We ran GGA-PBE on K2CaC2O6 (R-3m) (-1.5% biaxial strain in the (0001) plane) and found that its electron effective mass is 0.73 m_e. We ran RPBE on Na₃Li₃As₂ (P3m1) and found that its calculated band gap is 0.6 eV. We ran SevenNet-l3i5 (machine-learned potential) on Sr₂RuNbO₆ (P4/mmm) (remark: without LO-TO splitting) and found that its highest zone-center phonon is 719 cm-1. When PbGeSSe (R3m) is calculated with GGA-PBE, the lowest optical phonon at the zone centre (negative if imaginary) is 41.40 cm⁻¹. When Ag₂In₂GeS₆ (Cc) is calculated with GGA-PBEsol, the electron effective mass is 0.18 m_e. When Cd₈S₇Se (P3m1) is calculated with GGA-PBE, the electron effective mass is 0.12 m_e. We ran GGA-PBEsol on Cr₂MoO₉ (Cmmm) (in the unit cell of W₂MoO₉) and found that its mean distance to the nearest neighbour is 1.870 Å and its mean distance from the Cr site to its 6 nearest neighbours is 1.878 Å. We ran GGA-PBE on zinc-blende FeN (F-43m) (+1.6% uniaxial strain along [110], other dimensions held) and found that its density of states within about 0.2 eV of the Fermi level is 0.665 states/eV per atom, its mean Fermi velocity is 3.600 10⁵ m/s, its energy relative to the unstrained cell is 2.741 meV/atom and its uniaxial stress, positive in tension is 6.239 GPa. When Ga2TeSe (P3m1) is calculated with r²SCAN+D3(BJ), the mean distance to the nearest neighbour is 2.496 Å, the lattice constant a is 3.921 Å, the lattice constant c is 16.41 Å and the mean distance from the Ga site to its 4 nearest neighbours is 2.530 Å. When D022 tantalum trialuminide (uniaxial strain ∥ [110]: +1%) is calculated with EAM (force field) (remark: without LO-TO splitting), the highest zone-center phonon is 276 cm-1. We ran PW91 on an atomically thin sheet of VSSe (biaxial in-plane strain ε = +0.5%) and found that its magnetic moment is 0.3 μB/atom. We ran CHGNet 0.3.0 (machine-learned potential) on MnTi₂SnO₆ (R3) (biaxial ε∥ = +2%, (0001) plane) and found that its energy relative to the unstrained cell is 6.510 meV/atom and its mean in-plane stress, positive in tension is 4.029 GPa. When CaAl₂ (I4/mmm) is calculated with MS2, the formation energy is -0.1 eV/atom. In experiments on CaAl2 (Fd-3m), the formation enthalpy is -100 kJ/mol. When Na₂CaH₂Cl₂ (P4/mmm) is calculated with r²SCAN+D3(BJ), the formation energy is -1.3 eV/atom. We ran rev-vdW-DF2 on GeZnSeTe (P6̄m2) and found that its lattice constant a is 4.168 Å, its lattice constant c is 16.16 Å, its density is 4.707 g/cm³ and its mean distance to the nearest neighbour is 2.612 Å. We ran RPBE+D3 on a sheet of InSbSeTe2 (on the lattice of BiSbSeTe2) (remark: doubtful) and found that its ionization potential is 4.9 eV. We ran GGA-PBE on PtGe (P213) (remark: doubtful: it includes the strain energy of another functional's geometry) and found that its formation energy is -0.3 eV/atom. Measurements on PtGe (Pnma) find a formation enthalpy of -91 kJ/mol, or -0.47 eV per atom (by direct synthesis calorimetry). We ran GGA-PBEsol on Bi₂CoFeO₆ (R3) and found that its calculated band gap is 0.2 eV. We ran MS2 on ScPb₂NbO₆ (Amm2) (biaxial ε∥ = -0.5%, (001) plane) and found that its hole mass (harmonic mean over directions) is 0.569 m_e, its energy relative to the unstrained cell is 0.668 meV/atom and its mean in-plane stress, positive in tension is -1.287 GPa. When NiAg (Pm-3m) is calculated with GGA-PBEsol, the density is 10.27 g/cm³, the mean distance to the nearest neighbour is 2.596 Å, the lattice constant a is 2.997 Å and the shortest distance from Ag to another atom is 2.596 Å. We ran GGA-PBEsol on K₂BiSbF₁₂ (Cmmm) and found that its lattice constant a is 7.487 Å, its lattice constant c is 9.877 Å, its density is 3.749 g/cm³ and its mean distance to the nearest neighbour is 2.042 Å. We ran GGA-PBE on an atomically thin sheet of FePS₄ (remark: doubtful: it includes the strain energy of another functional's geometry) and found that its formation energy is -0.3 eV/atom. We ran SevenNet-0 (machine-learned potential) on InLiMn₂O₄ (Pmm2) and found that its lowest optical phonon at the zone centre (negative if imaginary) is 73.44 cm⁻¹. When YFe2 (Fd-3m) is calculated with RPBE (remark: doubtful: it includes the strain energy of another functional's geometry), the formation energy is 0.0 eV/atom.